rutile VO₂ by AM05 => mean atomic volume 9.6 Å3/atom [experiment: volume = 9.77 Å³/atom (diffraction)]
BaMn₂As₂ (No. 139) by PET-OMat-S (machine-learned potential) (remark: not the ground state) => mean atomic volume 20.2 Å3/atom
TiNiSi₄ (No. 166) by PBEsol => mean atomic volume 14.4 Å3/atom
NaKH₂ (No. 123) by MACE-MPA-0 (machine-learned potential) => mean atomic volume 18.7 Å3/atom
TiCo₆Si₃Ge₃ (No. 156) by PBEsol => mean atomic volume 11.9 Å3/atom
CdSiAs₂ (No. 160) by MACE-MPA-0 (machine-learned potential) => mean atomic volume 26.2 Å3/atom
Ru by PET-MAD-S 1.6 (machine-learned potential) => mean atomic volume 13.5 Å3/atom [experiment: volume = 13.55 Å³/atom (diffraction)]
TiMo₃N₂ (No. 44) by PBEsol => mean atomic volume 11.7 Å3/atom
AlBN₂ (No. 156) by PBEsol => mean atomic volume 8.2 Å3/atom
rhombohedral BN by r2SCAN+rVV10 => mean atomic volume 8.8 Å3/atom [experiment: BN (F-43m): volume = 5.91 Å³/atom (diffraction)]
corundum-type In2O3 (R-3c) by AM05 => mean atomic volume 13.1 Å3/atom [experiment: volume = 12.61 Å³/atom (diffraction)]
Y2ScInN4 (C2/m) by PBEsol => mean atomic volume 13.1 Å3/atom
alpha-MoB2 (P6/mmm) by optB88-vdW => mean atomic volume 8.9 Å3/atom [experiment: volume = 8.27 Å³/atom (diffraction)]
CuZn₃ (No. 194) by PET-OMAD-S (machine-learned potential) => mean atomic volume 12.9 Å3/atom
Ga₄SbAs₃ (No. 215) by PET-OMat-S (machine-learned potential) => mean atomic volume 25.3 Å3/atom
In₂TeSe (No. 8) by PET-MAD-S 1.6+D3(BJ) (machine-learned potential) => mean atomic volume 32.4 Å3/atom